DFT results

According to r2SCAN, monoclinic Ba2TiOF6 (No. 9) has an incompressibility of 62 GPa.

According to r2SCAN+rVV10, LiClO4·3H2O (P63mc) has an incompressibility of 27 GPa.

According to r2SCAN, tetragonal La16Ni8O33 (No. 82) has an incompressibility of 131 GPa.

According to r2SCAN+U+rVV10, orthorhombic VPO4 (No. 63) has an incompressibility of 123 GPa.

According to r2SCAN, thortveitite-type Ca2As2O7 (C2/m) has an incompressibility of 88 GPa.

At the r2SCAN+rVV10 level, CuVP2S6 (P1) shows an incompressibility of 36 GPa.

At the r2SCAN level, Sc(CH3PO3)F·H2O (P212121) shows an incompressibility of 23 GPa.

According to r2SCAN+U, scheelite-type SrWO4 has an incompressibility of 74 GPa. Experimentally, it has a bulk modulus of 63 GPa (scheelite, powder, ADXRD in diamond-anvil cell).

At the r2SCAN level, hexagonal LiMnO4·3H2O (No. 186) shows an incompressibility of 24 GPa.

At the r2SCAN level, rhombohedral Hf6Co8Be15 (No. 160) shows an incompressibility of 147 GPa.

At the r2SCAN+rVV10 level, Al2BiAs (I-42d) shows an incompressibility of 60 GPa.

At the r2SCAN level, hexagonal CaZnOS (No. 186) shows an incompressibility of 78 GPa.

According to r2SCAN, Na3OBr antiperovskite has an incompressibility of 36 GPa. Experimentally, it has a bulk modulus of 58.6 GPa (cubic).

According to r2SCAN, trigonal BaCa2Br6 (No. 162) has an incompressibility of 22 GPa.

At the r2SCAN level, Mg6TiO8 (Fm-3m) shows an incompressibility of 148 GPa.

According to r2SCAN, BaSrEuBiO6 (P-1) has an incompressibility of 122 GPa.

At the r2SCAN level, hexagonal Sc2Al (No. 194) shows an incompressibility of 74 GPa.

According to r2SCAN, triclinic K3NS2O6·H2O (No. 2) has an incompressibility of 28 GPa.

According to r2SCAN, Ru4Al3Ge (Pmmm) has an incompressibility of 228 GPa.

According to r2SCAN, tetragonal Rb3ZnH5 (No. 140) has an incompressibility of 16 GPa.

According to r2SCAN, monoclinic KSbP2S6 (No. 4) has an incompressibility of 15 GPa.

At the r2SCAN level, monoclinic Sc2OS2 (No. 12) shows an incompressibility of 79 GPa.

At the r2SCAN level, FeSb2O6 (P42/mnm) shows an incompressibility of 191 GPa.

At the r2SCAN level, tetragonal MnFeAl2 (No. 123) shows an incompressibility of 120 GPa.